| Compound | Symmetry | System | measured | Theory | Remark | Result |
|---|---|---|---|---|---|---|
| In2Ga3As3S3 | P31m | temperature: 900, bands: hse06, carriers: electrons, doping: 19 | - | AMSET without the carriers' screening of phonons (r²SCAN's bands fitted to HSE06's, with spin-orbit coupling) | - | mobility of electrons at 900 K by AMSET 70 cm²/(V s); mobility of electrons at 900 K by AMSET along the second-best axis 56 cm²/(V s); share of polar phonons in the pure crystal's scattering of electrons at 900 K 97 %; rate at which polar phonons scatter electrons in the pure crystal at 900 K 89.8 per ps; mobility with 10¹⁹ electrons per cm³ at 900 K by AMSET 55 cm²/(V s); conductivity with 10¹⁹ electrons per cm³ at 900 K by AMSET 89 S/cm |
| NiIrO4 | Cmmm | - | - | Meep, on r²SCAN+U | - | wire-grid extinction ratio at 248 nm 12.7 dB; wire-grid transmittance at 248 nm 54 % |
| ordered Ta0.3Nb0.7(112) slab | C2/m | - | - | r2SCAN | - | work function 4.65 eV |
| Fe2CuGe2 | Pmma | - | - | r²SCAN+DMFT at 600 K with a fixed double counting | with mostly assumed scattering | paramagnet's electronic thermal conductivity at 600 K by DMFT 16.8 W/(m K) |
| CaSmAlO4 | I4mm | - | - | r2SCAN | - | density 5.81 g/cm³; energy above competing phases 6 meV/atom |
| ordered Mg0.5Hg0.5Te | I-42d | carriers: holes | - | full matrix elements in PBEsol, on HSE06's bands | - | hole mobility from full matrix elements 57 cm²/(V s) |
| Ca2Ge3O8 | C2/m | - | - | r²SCAN+rVV10 | - | net moment 0.00 μB per atom |
| Sr2MnAs2 | Ibam | - | - | r²SCAN+rVV10, at 300 K with vibrations | - | volume at 300 K with vibrations by r2SCAN 27.26 Å³ per atom |
| Cu2SnSeS2 | Cc | - | - | r²SCANh | - | volume 21.0 Å³ per atom |
| KScGe2O6 | C2/c | - | - | r²SCAN with independent particles and HSE06's gap, at 589 nm | - | birefringence at 589 nm, if that lies below the direct gap 0.052; refractive index at 589 nm, if that lies below the direct gap 1.78 |
| HfNi2Si3(110) slab | I4/mmm | spin polarisation off | - | r2SCAN | - | work function 4.44 eV |
| MnFe3Al4 | I4/mmm | - | - | r2SCAN | - | density 5.35 g/cm³; energy above competing phases 61 meV/atom; cohesive energy 4.15 eV/atom; states at Fermi level 0.45 per eV per atom |
| scandium(III) telluride | R-3m | - | Sc2Te3 (Fddd): volume = 29.41 Å³/atom (298 K, diffraction) | HSE06 | - | volume 31.5 Å³ per atom |
| ordered Mg0.5Cd0.5Te | P-4m2 | - | - | r²SCAN+rVV10 | - | energy of formation -0.77 eV per atom |
| Li4Fe(P3O9)2·4H2O | P-1 | - | - | Boltzmann equation in r²SCAN+U | without scattering by spins | ratio of the lattice thermal conductivity in r2SCAN+U at 300 K in the best direction to that in the worst 1.35; lattice thermal conductivity in r2SCAN+U at 300 K in the worst direction 1.45 W/(m K); mean lattice thermal conductivity at 300 K by the Boltzmann equation in r2SCAN+U 1.72 W/(m K) |
| Fe2Co5 | C2/m | - | - | r2SCAN | - | largest atomic moment 3.00 μB; magnetisation 2.26 T; size of the spin polarisation at Fermi level 62 %; lead of parallel spins over the best other order 165 meV per magnetic atom |